Computed values

Formula  Symmetry  System  Functional  Remark  Result  observed
Ti2TaS6  C2/m  -  DFT (r2SCAN)  -  theoretical energy gap 0.0 eV  -
dialuminum triselenide (Al2Se3)  No. 33  at 3 GPa  DFT (PBEsol)  doubtful  average electron effective mass 0.39 m_e  -
molybdenum(IV) selenide (MoSe2)  No. 187  -  rev-vdW-DF2  -  harmonic average of the effective mass of holes over crystal directions 1.127 m_e  MoSe2 (phase not stated): hole mass 0.67 m_e (monolayer, spin-resolved, lighter of two spin-split valence bands)
RuCo3Eu2Si4  No. 21  +1% uniaxial strain along [010]  DFT (r2SCAN)  -  theoretical energy gap 0.0 eV  -
AlAsSSe3  No. 1  -  MACE-MPA-0+D3(BJ) (machine-learned potential)  -  enthalpy of formation -0.3 eV atom⁻¹  -
PtZrHfS6  No. 8  -  hybrid DFT (HSE06)  -  theoretical energy gap 1.9 eV  -
HfSrSb2O8  No. 147  on the lattice of SrHfP2O8  DFT (PBEsol)  -  average electron effective mass 0.38 m_e  -
VCu2NaS4  No. 111  +2.4% uniaxial strain along [110]  DFT (r2SCAN)  -  energy relative to the unstrained structure 1.995 meV/atom; σ_uniaxial (tensile > 0) 1.163 GPa  -
RhCu4  No. 87  -  SevenNet-l3i5 (machine-learned potential)  -  lowest zone-center optical phonon frequency (negative if imaginary) 122.8 cm-1  -
MgCdZn4Se6  P3m1  -0.75% uniaxial strain along [1-100]  DFT (PBEsol)  -  harmonic average of the effective mass of holes over crystal directions 0.356 m_e; energy relative to the unstrained structure 0.314 meV/atom; σ_uniaxial (tensile > 0) -0.474 GPa  -
antimony(III) sulfide (Sb2S3)  No. 11  -  OFR2  -  50th-percentile optical transition energy 2.804 eV  -
CdHg2O3  No. 36  -  SevenNet-l3i5 (machine-learned potential)  -  isotropic shear modulus μ (Hill approximation) 14.58 GPa; Hill Young's modulus EH 41.24 GPa; Poisson's ratio (Voigt–Reuss–Hill average) 0.415; speed of sound (longitudinal, polycrystalline) 3.374 km/s; transverse sound velocity vt of the polycrystalline aggregate 1.288 km/s; Debye temperature ΘD from the average sound velocity 166.9 K  -
CoBaO2  No. 67  -1.5% biaxial strain in the (010) plane  hybrid DFT (HSE06)  -  net spin moment 0.0 μB/atom  -
CaRu2BPb2  No. 123  on the lattice of CaRu2BGe2  hybrid DFT (HSE06)  -  theoretical energy gap 0.0 eV  -
Sr4As2O  No. 107  -  DFT (PBEsol)  -  theoretical direct gap Eg,dir 1.131 eV  -
MgTiBr6  R-3  -  vdW-DF3-opt1  -  harmonic average of the effective mass of holes over crystal directions 0.582 m_e  -
ordered Cd0.2Zn0.8Se0.6Te0.4  No. 8  -  DFT (PBEsol)  without LO-TO splitting  highest optical phonon frequency at Γ 212 cm-1  -
magnesium titanium trioxide (MgTiO3)  No. 155  R32 order with 12% unlike pairs  hybrid DFT (HSE06)  -  mean atomic volume 11 Å³ per atom  MgTiO3 (R-3): volume 10.26 Å³/atom (diffraction)
MoYN2  No. 166  -  PET-OMAD-S (machine-learned potential)  without LO-TO splitting  highest optical phonon frequency at Γ 586 cm-1  -
HgPd4O8  No. 166  on the lattice of Pd4ZnO8  DFT (PBEsol)  -  DOS near EF (about ±0.4 eV) 0.635 states/eV per atom  -
Sc2GeO4  No. 227  at 4 GPa  hybrid DFT (HSE06)  -  theoretical direct gap Eg,dir 3.501 eV  -
In3PAs2  No. 123  on the lattice of In3PSb2  DFT (r2SCAN)  -  DOS near EF (about ±0.2 eV) 0.644 states/eV per atom  -
Mg2CuGaSe4  I-4  at 2 GPa  DFT (PBEsol)  -  absorption edge at α = 10 μm⁻¹ 2.204 eV; R at 589 nm 27.35 %; RI at 589 nm 3.158; extinction coefficient at 589 nm 0.317; RI at 193 nm 2.159; extinction coefficient at 193 nm 2.210  -
Cd3SeTe2  No. 15  -  MACE-MPA-0 (machine-learned potential)  -  enthalpy of formation -0.4 eV atom⁻¹  -